First-principles data

compound, symmetry, case, method, result, expt.
cubic MgPo (magnesium polonide), F4̄3m, -, r2SCAN meta-GGA, theoretical min. direct gap 1.745 eV, -
tetragonal OsNaCsO₄, I4̄, -1% biaxial strain in the (100) plane, AM05, theoretical min. direct gap 1.188 eV, -
MgZnO2, P63mc, -, HSE06 hybrid DFT, theoretical min. direct gap 3.301 eV, "MgZnO2 (alloy, P63mc): band gap 4.5 eV (film)"
tetragonal CdAg₂SiSe₄, I4̄2m, "+1% uniaxial strain along [001], other dimensions held", rMS-RPBEl, theoretical min. direct gap 0.672 eV, -
trigonal Sc₂O₂S (scandium oxysulphide), P3̄m1, -, LAK, theoretical min. direct gap 3.592 eV, -
rhombohedral boron nitride, -, +2% uniaxial strain along [11-20], DD-RSH-CAM, theoretical min. direct gap 7.180 eV, "BN (hexagonal (h-BN), P63/mmc): smallest direct gap 6.4 eV (film, 300 K, photocurrent spectroscopy)"
rhombohedral Zn₂Hg₂MgTe₅, R3m, -, DD-r2SCANH+SOC, theoretical min. direct gap 0.906 eV, -
BaCaO2, P4/mmm, -, HSE12, theoretical min. direct gap 3.977 eV, -
inverse spinel dimagnesium titanate, Imma, -, DFT (PBEsol), theoretical min. direct gap 2.699 eV, -
alpha-molybdenum(IV) telluride, -, -1% biaxial strain in the (0001) plane, r2SCAN+rVV10, theoretical min. direct gap 1.166 eV, unstrained MoTe2 (P63/mmc): smallest direct gap 1.06 eV (spectroscopic ellipsometry)
cubic Cu₃N (cuprous nitride), Pm3̄m, +1.5% uniaxial strain along [111], CAM-B3LYP, theoretical min. direct gap 4.381 eV; strain energy 0.630 meV per atom; uniaxial stress σ (positive in tension) 0.967 GPa, "Cu3N (cubic anti-ReO3, Pm-3m): smallest direct gap 1.68 eV (film, 300 K, FTIR transmission and reflection)"
orthorhombic PdTl₂Cl₃Br, Amm2, -1.6% uniaxial strain along [001], DSH+SOC, theoretical min. direct gap 3.893 eV, -
tetragonal Sn₄PbSeTe₄, I4mm, +2% biaxial strain in the (100) plane, r2SCANh, theoretical min. direct gap 0.693 eV, -
Ca4Si2Se7S, Pm, "+1.6% biaxial strain in the (100) plane, other dimensions held", r2SCAN meta-GGA, theoretical min. direct gap 2.863 eV, -
orthorhombic AuNCO, Cmcm, -, HSE06 hybrid DFT, theoretical min. direct gap 2.268 eV, -
tetragonal GaInLi₂Se₄, I4̄, -, GW (G0W0 from r2SCAN), theoretical min. direct gap 3.349 eV, -
monoclinic InGeS₃, C2/m, "-3% biaxial strain in the (001) plane, other dimensions held", TASK, theoretical min. direct gap 1.993 eV, -
tetragonal AlLi₂BS₄, I4̄, -, rMGGAC, theoretical min. direct gap 3.914 eV, -
tetragonal Ca₂NaAsO, P4/mmm, -, HSE06 hybrid DFT, theoretical min. direct gap 1.715 eV, -
orthorhombic PtSr₂O₄, Cmmm, on the lattice of Ca2PtO4, HSE06 hybrid DFT, theoretical min. direct gap 2.847 eV, -
trigonal TlSiS₃, P3̄1m, -, HSE06+D3(BJ), theoretical min. direct gap 1.792 eV, -
trigonal Te (tellurium), P3₁21, -, HSE06 hybrid DFT, theoretical min. direct gap 1.080 eV, band gap 0.33 eV
hexagonal PCl₃ (phosphorus(III) chloride), P6₃, at 1.5 GPa, rVV10, theoretical min. direct gap 3.500 eV, -
CuCdGaS3, Cm, +3% biaxial strain in the (001) plane, HSE06 hybrid DFT, theoretical min. direct gap 1.338 eV; strain energy 10.79 meV per atom; mean biaxial stress (tension positive) 2.691 GPa, -
orthorhombic Tl₂ICl, Amm2, +1% biaxial strain in the (001) plane, r2SCAN+rVV10, theoretical min. direct gap 2.135 eV, -
orthorhombic CsLi₂Cl₃, Immm, -, HSE06 hybrid DFT, theoretical min. direct gap 6.655 eV, -
keutschite (Cu₂AgAsS₄), -, -, HSE06 hybrid DFT, theoretical min. direct gap 1.211 eV, -
rhombohedral Y₂MgSe₄, R3̄m, -, M06-SX, theoretical min. direct gap 2.951 eV, -
monoclinic HfMgSiO₅, Cc, on the lattice of MgTiSiO5, B3LYP, theoretical min. direct gap 6.750 eV, -
tetragonal GaBiAg₂Se₄, I4̄, on the lattice of Ag2InGaSe4, WC, theoretical min. direct gap 1.348 eV, -
tetragonal AlCuMg₂Se₄, I4̄2m, +1.5% biaxial strain in the (100) plane, DFT (PBEsol), theoretical min. direct gap 1.335 eV, -
orthorhombic BaS₂ (barium disulfide), Immm, -, DFT (PBEsol), theoretical min. direct gap 1.242 eV, -